HfPtCl6 in P312, No. 149, under 3 GPa; PBE+D3(BJ); lattice constant a: 5.932 Å; lattice constant c: 5.538 Å; density: 5.769 g/cm³; mean distance to the nearest neighbour: 2.454 Å
In2Te3, 2D form; r2SCAN+D3(BJ); density of states within about 0.2 eV of the Fermi level: 0.300 states/eV per atom
ZrMoS4 in P2/m, No. 10; rev-vdW-DF2; density: 4.510 g/cm³; mean distance to the nearest neighbour: 2.466 Å; lattice constant a: 5.776 Å; lattice constant b: 3.400 Å; lattice constant c: 5.913 Å; β of the conventional cell: 90.23 °
zincblende ZnS in F-43m, No. 216; PBE; volume: 20.2 Å³/atom; vs lab value: volume = 19.09 Å³/atom (diffraction)
ordered PbZr0.5Ti0.5O3 in I4mm, No. 107, ε_[001] = +1%, uniaxial; PBE; volume: 14.2 Å³/atom
AsGaSe2Te in R3m, No. 160; PBE+D3(BJ); volume: 23.5 Å³/atom
Mo in Fm-3m, No. 225; PBE; density of states within about 0.2 eV of the Fermi level: 1.297 states/eV per atom; mean Fermi velocity: 5.368 10⁵ m/s
WSSe in P-3m1, No. 164, ε_[11-20] = +2%, uniaxial; HSE06@PBE; computed band gap: 1.15 eV; vs lab value: WSSe (P3m1): optical gap = 1.84 eV (film, 1 layer, photoluminescence band centre)